When Li2MgCdSb2 (No. 122) is calculated with rev-vdW-DF2, the formation energy per atom is -0.49 eV atom⁻¹.

We ran r2SCAN on Mg2AuIn (F-43m) and found that its theoretical density is 7.68 g/cm^3, its energy above the lowest-energy combination of other phases is 184 meV per atom, its cohesive energy is 2.53 eV atom⁻¹ and its Fermi-level density of states is 0.32 per eV per atom.

We ran r2SCAN+rVV10 on cinnabar-type HgO and found that its theoretical density is 11.21 g/cm^3, its energy above the lowest-energy combination of other phases is -413 meV per atom and its cohesive energy is 2.24 eV atom⁻¹. Experimentally, it has a density of 11.14 g/cm³ (trigonal). Experimentally, HgO (Pnma) has a cohesive energy of 401.32 kJ/mol (enthalpy of atomisation at 298.15 K).

When PbVS2 (P63/mmc) is calculated with a learned potential, which relaxed it where DFT didn't, the equilibrium volume predicted by a machine-learned interatomic potential is 19.72 A^3/atom, the formation energy E_f from a purely MLIP-based relaxation is -0.823 eV atom⁻¹ and the ΔE_hull from MLFF-only structural relaxation is 25 meV per atom.

When WGa2Ge (No. 136) is calculated with PBE, the mean atomic volume is 19.8 A^3/atom.

We ran PBEsol, at 300 K with vibrations on HfSiO4 (No. 141) and found that its mean atomic volume at T = 300 K from the PBEsol functional with lattice vibrations is 10.85 A^3/atom. As measured, it has a volume of 10.73 Å³/atom (diffraction).

When HoBiTe3 (No. 161) is calculated with r2SCAN (remark: 4f levels left out), the calculated VBM–CBM gap is 1.25 eV.

We ran r2SCAN+U on CoAuO2 (No. 194) and found that its mean atomic volume is 11.0 A^3/atom.

When ScRu6P4 (No. 187) is calculated with r2SCAN, the plasma energy ħω_p (r2SCAN) is 3.09 eV, the electrical resistivity of a square nanowire 8 nm wide at 300 K (r2SCAN) is 32.3 μΩ·cm, the phonon-limited resistivity at 77 K from the Ziman formula (r2SCAN) is 6.40 μΩ·cm, the phonon-limited temperature coefficient of resistivity α (300 K) is 0.381 % per K, the Drude relaxation time at 300 K (r2SCAN) is 10.7 fs and the ratio of the largest to the smallest principal resistivity calculated with r2SCAN is 4.09.

We ran r2SCAN+rVV10 on Li2MgO2 (No. 164) and found that its mean atomic volume is 8.4 A^3/atom.

We ran r2SCAN+rVV10 on NaMgSb (No. 129) and found that its mean atomic volume is 27.1 A^3/atom. Experimentally, NaMgSb (P4/nmm) has a volume of 27.57 Å³/atom (diffraction).

When YbPdH3 (No. 221) is calculated with r2SCAN, the room-temperature resistivity is 8.5 μΩ·cm.

When Ni2H (No. 166) is calculated with r2SCAN (remark: the magnetic order is undecided), the net magnetic moment μ is 0.11 Bohr magnetons per atom.

We ran r2SCAN on LiIrPtAl (No. 216) and found that its energy above the lowest-energy combination of other phases is 26 meV per atom and its Fermi-level density of states is 0.23 per eV per atom.

When Ca8Pd7 (No. 221) is calculated with r2SCAN, the planar-surface αs is 32 %, the plasmonic quality factor −ε1/ε2 at 800 nm is 1.19, the optical reflectivity at a wavelength of 800 nm is 77 %, the light transmittance τv of a layer of thickness 10 nm under daylight illumination is 50 %, the polarization-dependent reflectance difference (800 nm) is 0 points and the ratio of the second-largest to the largest principal plasma energy is 1.

When wurtzite BeS is calculated with r2SCAN, the net magnetic moment μ is 0.00 Bohr magnetons per atom.

We ran r2SCAN+rVV10 on NaTaOCl4 (C2) and found that its mean atomic volume is 22.2 A^3/atom.

We ran optB86b-vdW on NaZnP (No. 62) and found that its net magnetic moment μ is 0.00 Bohr magnetons per atom.

When HfCu2P2 (No. 164) is calculated with r2SCAN, the net magnetic moment μ is 0.00 Bohr magnetons per atom.

We ran optB86b-vdW on GaTeI (No. 58) and found that its net magnetic moment μ is 0.00 Bohr magnetons per atom.

When Zr5Ir3N (No. 123) is calculated with r2SCAN, the mean atomic volume is 17.2 A^3/atom.

When CaHgOBr2 (No. 11) is calculated with r2SCAN, the dn_avg/dP is 27.24 10⁻³ per GPa, the maximum stress-optic constant C is 38.53 per TPa, the maximum acousto-optic figure of merit M2 for longitudinal waves is 47.44 10⁻¹⁵ s³/kg and the max. Brillouin FOM (n⁷p²/ρv) is 945 10⁻⁹ m² s/kg.

When TiNF (Pbcm) is calculated with r2SCAN, the ε∞ is 8.25.

We ran r2SCAN, quasi-harmonic to first order on SrHgPb (No. 186) and found that its r²SCAN orientation-averaged coefficient of linear thermal expansion at 300 K is 25.5 10⁻⁶/K and its mode-averaged Grüneisen parameter at 300 K calculated with the r²SCAN functional is 1.99.